Computed values

MnCuSn in P6$_3$mc by DFT (r2SCAN) => E$_f$ 0.01 eV atom⁻¹
disodium carbonate (Na$_2$CO$_3$) in P$\bar{1}$ by DFT-PBE => volume 12.1 Å³/atom [measured: Na2CO3 (C2/m): volume = 11.39 Å³/atom (110 K, diffraction)]
BaLa$_2$FeS$_5$ in I4/mcm by DFT (r2SCAN) => volume 24.1 Å³/atom
CsScSe$_2$ in P6$_3$/mmc by r2SCANh => volume 29.1 Å³/atom